Simulation summary

Q: What does rev-vdW-DF2 give for Ge4SSe3 in Cm?
A: The ΔE vs. Pm order is -0.651 meV per atom.

As measured, N4Si3 (β, P63/m) at ambient pressure has a static permittivity of 9.12 (at 10 GHz).
Q: What does DFT (PBEsol) give for β-N4Si3 (at 3 GPa)?
A: The low-frequency dielectric constant is 8.2.

Task: estimate the DFT (PBEsol) result for Mg2Sn2GeO8 in C2/m.
Answer: hole eff. mass (directional harmonic avg.) 6.740 m_0

Q: What does DFT (PBE) give for AsErNi in P63/mmc?
A: The volume is 17.9 Å^3/atom.

When BaTiO3 (P4mm) at ambient pressure is measured, the band gap is 3.2 eV.
Q: What does MS2 give for BaTiO3 in Amm2 (at 9 GPa) (remark: doubtful)?
A: The computed E_g is 2.22 eV.

Task: estimate the optB88-vdW result for C2N4Nb3W3 in Cm (under biaxial strain of +1.5% in the (001) plane).
Answer: N(E) within ~0.4 eV of E_F 0.182 states/eV per atom

Task: estimate the MACE-MPA-0 (machine-learned potential) result for Li2ZnSnS4 in I-42m.
Answer: bulk elastic modulus 40 GPa

Q: What does HSE06@PBE give for a sheet of Mo2SSe3?
A: The computed E_g is 1.96 eV.

When TiN (Fm-3m) is measured, the volume is 9.49 Å³/atom (diffraction).
Q: What does optB88-vdW give for rock-salt TiN in Fm-3m?
A: The volume is 9.6 Å^3/atom.

Task: estimate the GFN1-xTB (tight binding) result for SnSi5C6 in P3m1.
Answer: bulk elastic modulus 201 GPa

Q: What does PET-OMAD-S (machine-learned potential) give for CMoN2Nb2 in P3m1?
A: The bulk elastic modulus is 277 GPa.

Task: estimate the HSE06 hybrid DFT result for a sheet of SnCdSSe.
Answer: computed E_g 1.03 eV

Q: What does SevenNet-0 (machine-learned potential) give for As4In3Tl in P3m1?
A: The arithmetic mean of the Voigt and Reuss shear moduli is 14.50 GPa, the Young's modulus (Voigt–Reuss–Hill average) is 39.03 GPa, the elastic modulus C11 is 61.67 GPa, the elastic modulus C12 is 33.24 GPa, the elastic modulus C13 is 31.01 GPa and the elastic modulus C33 is 65.74 GPa.

Q: What does WC give for LiAgGeS3 in P21 (+2% biaxial strain in the (001) plane)?
A: The computed E_g is 1.23 eV.

Task: estimate the HSE06 hybrid DFT result for GdAs in Fm-3m.
Answer: magnetic moment per atom 3.51 μ_B/atom

Task: estimate the DFT (PBE) result for KNaH2O2 in Pm (on the lattice of RbNaH2O2).
Answer: computed E_g^dir 2.690 eV

Q: What does DFT (PBEsol) give for zinc-blende CSi?
A: The energy relative to the P63mc (form 1) phase is 0.71 meV per atom.

Q: What does DFT (PBE) give for Sc2RuBiO6 in R3?
A: The volume is 12.8 Å^3/atom.

Q: What does TPSS give for Pb2ZrTiO6 in P4/mmm (at 10 GPa)?
A: The computed E_g^dir is 2.275 eV.

Measurements on HfO2 (phase not stated) find a smallest direct gap of 5.9 eV.
Task: estimate the TASK result for tetragonal HfO2.
Answer: computed E_g^dir 6.070 eV

Q: What does DFT (PBEsol) give for F2O2PrY in R3m?
A: The enthalpy of formation is -3.82 eV per atom.

Q: What does AM05 give for Hf2P in P-62m (with the lattice vectors of Ti2P)?
A: The N(E) within ~0.2 eV of E_F is 0.478 states/eV per atom.

Q: What does PBE+U give for O8Pb2V2Zn in Cmce?
A: The volume is 15.8 Å^3/atom.

Task: estimate the PBE+D3(BJ) result for Cl2MoN2Ta in P-6m2.
Answer: volume 14.5 Å^3/atom

Q: What does r2SCAN meta-GGA give for Co2In9K in P6/mmm (under biaxial strain of +3% in the (10-10) plane)?
A: The computed E_g is 0.00 eV.

Q: What does PBE+U give for Eu2PSiZn in Cmc21?
A: The largest atomic spin magnetic moment is 6.710 μ_B.

Task: estimate the revPBE+D3 result for C2PbSi in P63mc.
Answer: computed E_g^dir 0.778 eV

In the lab, unstrained Ca2O4Ru (Pbca) shows a volume of 12.69 Å³/atom (diffraction).
Task: estimate the DFT (PBEsol) result for Ca2O4Ru in Cmce (ε_[010] = -1.5%, uniaxial).
Answer: volume 12.1 Å^3/atom

Q: What does DFT (PBE) give for PtSi4WZr2 in Pm?
A: The ρ_calc is 8.410 g cm⁻³, the mean NN distance is 2.530 Å, the a is 5.264 Å, the lattice parameter b is 3.733 Å, the unit cell dimension c is 6.894 Å and the angle β between the conventional lattice vectors a and c is 100.9 deg.

Q: What does HSE06@PBE give for YAlO3 in Imma (-0.75% uniaxial strain along [001])?
A: The computed E_g is 6.36 eV.

Task: estimate the DFT (PBEsol) result for CdSnO3 in R32 (at 5 GPa).
Answer: hole eff. mass (directional harmonic avg.) 1.534 m_0

Task: estimate the r2SCAN meta-GGA result for N5Sc4Y in R-3m.
Answer: ρ_calc 4.652 g cm⁻³, mean NN distance 2.286 Å, a 3.246 Å, unit cell dimension c 39.75 Å and average Y-site bond length (6 nearest neighbors) 2.372 Å